When the (11-20) facet of trigonal MgCdZnO3 (space group P3m1, No. 156) (t_film = 8.4 Å) is calculated with vdW-DF-C09 (remark: doubtful: it includes the strain energy of another functional's geometry), the surface energy γ is 1.25 J m⁻².
We ran PBE on Pb substituting for Ta (site 2 of 2) in Hf2Ta2NbC5 (space group Cm) (1 in 6) (remark: doubtful: it relaxed to a cell whose proportions differ from the given one's by over 8%) and found that its energy of substitution is 7.67 eV.
Experimentally, ZnO (P63mc) has a volume of 11.80 Å³/atom (diffraction). When B1 zinc oxide is calculated with PBEsol, the volume is 9.8 Å³/atom.
When trigonal Ti3Nb3Al2C4 (space group P-3m1, No. 164) is calculated with revTPSS, the N(E) within ~0.4 eV of E_F is 0.307 states/eV per atom.
When the (100) facet of tetragonal Zn5S4Te (space group I-4m2, No. 119) (t_film = 3.9 Å) is calculated with PBEsol (remark: doubtful: the cells may differ in a second way, such as a distortion that only some of them made, so their differences needn't come from the stated change), the surface energy γ is 0.36 J m⁻².
We ran PBEsol on the (11-20) facet of trigonal In3TeSeS (space group P3m1, No. 156) (t_film = 4.1 Å) and found that its N(E) within ~0.2 eV of E_F is 0.268 states/eV per atom.
When tetragonal GeSc2Te2S2 (space group I-4m2, No. 119) is calculated with r²SCAN (remark: doubtful: it includes the strain energy of another functional's geometry), the ΔE_f is -1.08 eV/atom.
When Y substituting for Zr in ZrO2 (space group Ccce) (under +2% of biaxial strain in the (110) plane, 1 in 8) is calculated with LDA (remark: doubtful: it includes the strain energy of another functional's geometry), the energy of substitution is 1.98 eV.